{"formula": "Zr2CTe", "sg": "P63/mmc", "case": "on the lattice of Zr2BTe", "xc": "DFT (PBEsol)", "resistivity from phonons at 300 K (in the basal plane) [μΩ cm]": 18.54, "resistivity from phonons at 300 K (along c) [μΩ cm]": 24.33, "electron-phonon coupling constant λ": 0.170, "electrons' mean free path at 300 K [nm]": 15.76}
{"formula": "SrTaNO2", "sg": "P4mm, #99", "xc": "hybrid DFT (HSE06)", "volume [Å³/atom]": 13.5}
{"formula": "La-Pd-Au compound LaPd2Au", "sg": "P4/mmm, #123", "xc": "PET-OMAD-S (machine-learned potential)", "remark": "without LO-TO splitting", "top optical phonon [cm-1]": 134}
{"formula": "antiperovskite Mn3CuN", "sg": "Pm-3m, #221", "xc": "DFT (r2SCAN)", "remark": "not the ground state", "net moment [μB/atom]": 2.14}
{"formula": "Hf-Zr-Ni-Al compound HfZrNi4Al2", "sg": "P-6m2, #187", "xc": "BLYP", "volume [Å³/atom]": 15.2}
{"formula": "MgCd3S2Se2", "sg": "R3m", "xc": "DFT (r2SCAN)", "volume [Å³/atom]": 26.4}
{"formula": "InAlO3 (indium aluminum oxide)", "sg": "R3m, #160", "case": "-3.6% biaxial strain in the (11-20) plane", "xc": "r2SCAN0", "calculated band gap [eV]": 5.16}
{"formula": "Rb2CuBr3Cl", "sg": "Amm2, #38", "xc": "MACE-MPA-0 (machine-learned potential)", "remark": "not the ground state; without LO-TO splitting", "top optical phonon [cm-1]": 255}
{"formula": "Sc-Zr-Pd-Pt compound Sc2ZrPdPt2", "sg": "C2/c, #15", "case": "-1% biaxial strain in the (001) plane", "xc": "r2SCAN+SOC", "density of states within about 0.4 eV of the Fermi level [states/eV per atom]": 0.471}
{"formula": "Ta", "sg": "Pm-3n, #223", "xc": "DFT (LDA)", "volume [Å³/atom]": 17.7, "experiment": "Ta (P-421m): volume = 18.44 Å³/atom (295 K, diffraction)"}
{"formula": "SiSe2", "sg": "P-3m1, #164", "xc": "HSE06+D3(BJ)", "calculated smallest direct gap [eV]": 1.923}
{"formula": "Ti2Ta4N3 (titanium tantalum nitride)", "sg": "Cm, #8", "xc": "PBEsol+SOC", "remark": "doubtful: it includes the strain energy of another functional's geometry", "energy of formation [eV/atom]": -1.22}
{"formula": "Hf2RuN", "sg": "Immm", "xc": "DFT (LDA)", "energy of formation [eV/atom]": -0.83}
{"formula": "L12 Fe3Ga", "sg": "Pm-3m", "case": "-2% biaxial strain in the (001) plane", "xc": "DFT (PBEsol)", "remark": "without LO-TO splitting", "top optical phonon [cm-1]": 313}
{"formula": "Cu2HgSiSe2S2", "sg": "Fmm2, #42", "xc": "DFT (r2SCAN)", "mean distance from Se to its 4 nearest neighbours [Å]": 2.447}
{"formula": "SrMg2SbBi", "sg": "P3m1, #156", "xc": "DFT (PBEsol)", "remark": "doubtful", "mean electronic relative permittivity": 11.36, "mean lattice thermal conductivity at 300 K [W/(m K)]": 3.990, "lattice thermal conductivity across the c axis at 300 K [W/(m K)]": 4.190, "lattice thermal conductivity along the c axis at 300 K [W/(m K)]": 3.590, "mean lattice thermal conductivity at 300 K with a single isotope of each element [W/(m K)]": 4.029, "long-wavelength refractive index (mean over directions)": 3.371}
{"formula": "Cs2AlH5 (cesium aluminum hydride)", "sg": "P4/mmm, #123", "xc": "PBEsol+D3(BJ)", "calculated smallest direct gap [eV]": 2.940}
{"formula": "V-Co compound VCo", "sg": "P21/m, #11", "xc": "CHGNet 0.3.0 (machine-learned potential)", "lowest optical phonon at the zone centre (negative if imaginary) [cm⁻¹]": 81.07}
{"formula": "Nb-Pt compound NbPt3", "sg": "P4/mmm, #123", "xc": "optB88-vdW", "calculated band gap [eV]": 0.00}
{"formula": "Si2CGe", "sg": "P-4m2, #115", "case": "-1.5% uniaxial strain along [100]", "xc": "GFN1-xTB (tight binding)", "energy relative to the unstrained cell [meV/atom]": 2.460, "uniaxial stress, positive in tension [GPa]": -3.131}
{"formula": "Y-Pt-Ni-Al compound Y2Pt3NiAl2", "sg": "P3m1, #156", "xc": "r2SCAN+rVV10", "volume [Å³/atom]": 18.0}
{"formula": "In2Ga6Se7S", "sg": "P3m1", "case": "+0.5% biaxial strain in the (0001) plane", "xc": "rVV10", "lowest optical phonon at the zone centre (negative if imaginary) [cm⁻¹]": 11.63}
{"formula": "Be4SeO3", "sg": "P-43m, #215", "xc": "DFT (LDA)", "energy of mixing from BeSe and BeO in the F-43m structure [meV/atom]": 418.1}
{"formula": "Pd-In-Hf compound Pd2InHf", "sg": "P4/mmm, #123", "xc": "r2SCAN-L", "volume [Å³/atom]": 18.4}